First-principles data

vacancy-ordered double perovskite Cs2SnCl6, (001) plane strained biaxially by -1%; GGA-PBE (remark: without LO-TO splitting); maximum zone-center phonon frequency (no LO-TO splitting): 282 cm⁻¹; vs measured: unstrained Cs2SnCl6 (vacancy-ordered double perovskite, Fm-3m): highest zone-centre phonon = 308 cm⁻¹ (powder, Raman spectroscopy)
MgCoO2 in Pmc21; r2SCAN0; calculated electronic band gap: 4.07 eV
arsenolite (As2O3) in Fd-3m; r2SCAN+D3(BJ); B0: 14 GPa; vs measured: bulk modulus = 7 GPa (synchrotron powder XRD equation of state)
Cs2AuInBr6 in Fm-3m, at the lattice parameters of Rb2AuInBr6; PET-OMAD-S (machine-learned potential); wavenumber of the lowest-lying optical phonon at the Brillouin zone centre (negative if imaginary): 21.71 cm⁻¹